Calculated properties

monoclinic RuCo2Cu (Cm) (under biaxial strain of +3% in the (100) plane, other dimensions fixed) was studied in PBE, where its net magnetic moment μ equals 0.99 μB/atom.
orthorhombic ordered Hf0.5Ti0.5Si2 (Amm2) was studied in MS2, where its theoretical band gap equals 0.00 eV.
Within PBE, Ge3Si (P-6m2) (+2% uniaxial strain along [0001]) (remark: without LO-TO splitting) is found to have a top zone-centre optical mode of 425 cm^-1.
Within LDA, Sr2AlNbO6 (P4/mmm) is found to have a mass per unit volume of 5.569 g/cm³, an average distance from each atom to its closest neighbor of 2.059 angstrom, a cell parameter a of 3.891 angstrom, a unit cell dimension c of 7.702 angstrom and a mean Al-site bond distance (CN = 6) of 1.934 angstrom.
Within PBEsol, orthorhombic ordered Ge0.25Si0.75O2 (Cmmm) (under biaxial strain of +1% in the (001) plane, other dimensions fixed) (remark: without LO-TO splitting) is found to have a top zone-centre optical mode of 874 cm^-1.
Within PBE0@PBE, rhombohedral ordered Cd0.5Zn0.5SnO3 (R3) is found to have a theoretical E_g (direct) of 3.711 eV.
Within PBE, a two-dimensional crystal of GaGe2SbS5 (in the ScGe2SbS5 lattice) is found to have an electron band mass of 0.18 m_e.
Within MACE-MPA-0+D3(BJ) (machine-learned potential), alpha-Sr3P2O8 (R-3m) (+1% uniaxial strain along [11-20]) is found to have a volume per atom of 12.9 Å³/atom. Experiment gives unstrained Sr3P2O8 (R-3m) a volume of 12.76 Å³/atom (300 K, diffraction).
Within LDA, orthorhombic HgPbSSe (Pmm2) (remark: doubtful: the gap is so narrow that the bands may be crossed or inverted) is found to have a theoretical E_g (direct) of 0.815 eV.
h-BN (uniaxially strained by -1.5% along [1-100]) was studied in PBE0@PBE, where its theoretical E_g (direct) equals 5.629 eV. Experiment gives BN (hexagonal (h-BN), P63/mmc) a smallest direct gap of 6.4 eV (film, 300 K, photocurrent spectroscopy).
Cr2GaC MAX phase (uniaxially strained by +3% along [1-100]) was studied in MACE-MPA-0 (machine-learned potential), where its volume per atom equals 11.4 Å³/atom.
orthorhombic RuSe2 (Pnnm) was studied in GW (G0W0@PBE), where its theoretical band gap equals 0.59 eV. As measured, RuSe2 (Pa-3) has an optical gap of 1.0 eV (298 K).
cubic RuMnCoSi (F-43m) was studied in r²SCAN, where its heat of formation equals -0.48 eV/atom.
Within PBE+U, NaMn3Ru4O12 (Im-3) is found to have a maximum site-projected spin moment of 4.190 μB.
Within MACE-MPA-0 (machine-learned potential), cubic perovskite BaSnO3 (Amm2 symmetry before relaxation) is found to have a heat of formation of -2.33 eV/atom.
Within PBE, tetragonal ZnCu2 (I4/mmm) (under biaxial strain of +2% in the (001) plane, other dimensions fixed) (remark: doubtful) is found to have a strain energy E_s of 7.031 meV per atom.